- RbPbIBr2 [No. 127]: r²SCAN+rVV10 ρ_calc 4.78 g/cc, energy relative to the most stable decomposition products 41 meV/atom, E_coh 2.98 eV/atom
- Ca2Mg3Hg3Sb [No. 193]: DFT (r2SCAN) ρ_calc 6.05 g/cc, E_coh 1.81 eV/atom, density of states at the Fermi energy 0.531 per eV per atom
- Rb2B2Se7 [No. 15]: r²SCAN+rVV10 E_form -0.62 eV/atom
- NiSi3P4 [No. 121]: a learned potential, quasi-harmonic to first order, on a structure that the potential relaxed and DFT didn't mean linear thermal expansivity at 300 K calculated with a machine-learned force field (MLFF) 3.9 ppm/K, average coefficient of linear thermal expansion between 300 and 1000 K from a machine-learned interatomic potential 5.1 ppm/K, average Grüneisen parameter at 300 K from a machine-learning potential 0.72, constant-volume temperature derivative of pressure at 300 K from a machine-learned force field 1.38 MPa/K, α_a(300 K) from a machine-learned interatomic potential 4.0 ppm/K, b-axis CTE at 300 K (ML potential) 4.0 ppm/K
- ordered K0.525Na0.475Cl [No. 44]: hybrid DFT (HSE06) computed band-gap energy 6.33 eV
- BeGeO3 [No. 12]: DFT (r2SCAN) ρ_calc 5.07 g/cc, energy relative to the most stable decomposition products 60 meV/atom, E_coh 5.47 eV/atom
- L11 PdAg [R-3m]: isotropic Eliashberg theory in PBEsol T_c (isotropic Migdal–Eliashberg) 0.0 K
- BiTaO4 [C2/c]: an optimally tuned hybrid (PBE-based, with a spin-orbit correction) offset of the lowest direct gap above the band gap, calculated with the optimally tuned hybrid 0.21 eV
- Sr4Ti5P2O9 [No. 127], spin-restricted: DFT (r2SCAN) E_form -2.90 eV/atom
- Cu3S8 [No. 148]: DFT (r2SCAN) ρ_calc 3.89 g/cc, energy relative to the most stable decomposition products 93 meV/atom, E_coh 3.28 eV/atom, density of states at the Fermi energy 0.67 per eV per atom
- ScGa [Pm-3m]: DFT (r2SCAN) net magnetization 0.00 μB/atom
- ZnInGaO4 (IGZO) [No. 160]: hybrid DFT (HSE06) computed band-gap energy 3.01 eV [observed: ZnInGaO4 (R-3m): band gap = 3.27 eV (powder, optical gap)]
- Fe2PtCu [No. 123]: DFT (r2SCAN) volume per atom 13.0 Å3/atom
- gamma-diindium trisulfide [No. 164]: DFT (r2SCAN) electronic dielectric constant 6.84 [observed: In2S3 (I41/amd): electronic permittivity = 6.5]
- LiHg2AlCl6 [No. 1], window: 120 400: DFT-PBEsol frequency of the most intense Raman mode in the 120–400 cm⁻¹ range 153 cm⁻¹, Raman efficiency of the most intense line between 120 and 400 cm⁻¹ 715.6 10⁻⁹ per cm and steradian, combined scattering efficiency of all Raman peaks from 120 to 400 cm⁻¹ (longitudinal optical phonons omitted) 1481.2 10⁻⁹ per cm and steradian, integrated intensity of the strongest Raman peak between 120 and 400 cm⁻¹ relative to the whole spectrum 42 %, highest Γ-point phonon frequency without LO–TO splitting 509 cm⁻¹
- tetragonal TiSnO3 [P4mm]: r²SCAN+rVV10 VB1–VB2 splitting at the VBM 3.00 eV, smallest splitting between the lowest and next conduction bands near the conduction band minimum 0.92 eV, minimum splitting between the top two valence bands near the VBM 3.00 eV
- Cu3Sn [No. 62]: DFT (r2SCAN) E_form 0.07 eV/atom [observed: Cu3Sn (phase not stated): formation enthalpy = -8 kcal/mol (298 K)]
- Sr3Ag2 [No. 148]: r²SCAN+rVV10 net magnetization 0.00 μB/atom
- Y4HgTe3 [No. 65]: r²SCAN+rVV10 net magnetization 0.00 μB/atom
- LiCo2P2 [No. 139]: DFT (r2SCAN) hyperbolic bandwidth 0.00 eV, C* 23, L* value 77, CIE a* 3, CIELAB yellow-blue coordinate b* 23, minimum plasma energy over polarizations 3.79 eV
- LaBiTe2 [R-3m]: r²SCAN+rVV10 E_form -0.71 eV/atom
- Rb2CaS2 [Ibam]: r²SCAN+rVV10 E_form -1.65 eV/atom
- RbBa3As2H [No. 44]: hybrid DFT (HSE06) computed minimum direct band gap 1.13 eV
- PbTiGeO5 [No. 15]: DFT (r2SCAN) volume per atom 13.0 Å3/atom
- BaH2S2 [No. 36]: hybrid DFT (HSE06) computed minimum direct band gap 4.56 eV
- HfTi2S6 [C2/m]: r²SCAN+D4 volume per atom 20.6 Å3/atom
- TlPo [Fm-3m]: r²SCAN+rVV10 E_form -0.12 eV/atom
- CaPbS2 [No. 141]: DFT (r2SCAN) CBM effective mass 0.28 m_e
- Fe3O4 [P41]: r²SCAN+U Γ-point spin-phonon shift 19 cm⁻¹, wavenumber of the softest optical mode at Γ across the two spin configurations 109 cm⁻¹
- Zr5Al4 [P63/mcm]: DFT (r2SCAN) (remark: the magnetic order is undecided) net magnetization 0.00 μB/atom
- LiSi2N3 [No. 36]: hybrid DFT (HSE06) computed minimum direct band gap 6.91 eV
- RbInBr2 [No. 129]: hybrid DFT (HSE06) computed minimum direct band gap 2.59 eV